Ti4MoWSe2Te10 [Cm], -2% uniaxial strain along [010] / rVV10 / near-Fermi-level density of states (DOS, window half-width ≈ 0.4 eV): 0.802 states/eV per atom / strain energy per atom: 2.210 meV/atom / applied uniaxial stress (σ > 0 for tension): -1.417 GPa
orthorhombic V2TiWS8 [Pmm2] / rVV10 / net magnetization: 0.1 μ_B/atom
tetragonal Mn2SiSe4 [I-42m] / MVS (remark: doubtful) / hole effective mass mh* harmonically averaged over directions: 1.609 m0
hexagonal HfTiGe [P-62m] / GGA-PBEsol / ΔEf: -0.8 eV/atom
rhombohedral Pt2AgIn4 [R-3m], constrained to the Ni2AgIn4 lattice / MACE-MPA-0 (machine-learned potential) / B0: 117 GPa
In4GaAs5 [I-4], on the lattice of In4GaP5 / PET-OMat-S (machine-learned potential) / B0: 86 GPa
tetragonal SrCu2S4 [I4_1/a] / MACE-MPA-0 (machine-learned potential) / C44: 15.38 GPa / ν (Hill average): 0.373 / polycrystalline P-wave velocity: 4.591 km/s / transverse sound velocity vt of the polycrystalline aggregate: 2.068 km/s / Debye temperature from elastic wave velocities: 248.9 K
C6H2I4 [P21/c] / HSE06+D3(BJ) (remark: doubtful) / electron effective mass: 1.13 m0
In6GaN7 [R3] / SevenNet-l3i5+D3(BJ) (machine-learned potential) / atomic volume: 15 Å³/atom
BaGe2As2 [P42mc] / HSE06 / a-axis lattice constant: 7.839 Å / cell parameter along the c axis: 8.700 Å / crystallographic density Dx: 5.373 g/cm³ / average nearest-neighbor distance: 2.628 Å / shortest bond length from Ge to its first coordination sphere: 2.423 Å / largest Ge–ligand distance in the first coordination shell: 2.591 Å [lab value: a = 7.786, c = 8.664 Å, density = 5.37 g/cm³ (single crystal, measured density)]
TiPdAu6 [C2/m], -1% uniaxial strain along [100] / EAM (force field) / atomic volume: 17 Å³/atom
rhombohedral Cr2GaN [R3m] / GGA-PBEsol / ΔEf: -0.4 eV/atom
tetragonal Pb4SnS4Te [I4mm] / MS0 (remark: doubtful: it includes the strain energy of another functional's geometry) / ΔEf: -0.4 eV/atom
monoclinic CrPS2 [C2/m] / HSE06 / computed VBM–CBM gap: 0.0 eV
tetragonal LaSnO [P4/nmm] / PBEsol+SOC / near-Fermi-level density of states (DOS, window half-width ≈ 0.2 eV): 0.236 states/eV per atom
trigonal Sn5S7 [P-3m1], -1.6% biaxial strain parallel to (0001) / r²SCAN+rVV10 (remark: doubtful) / strain energy per atom: 4.108 meV/atom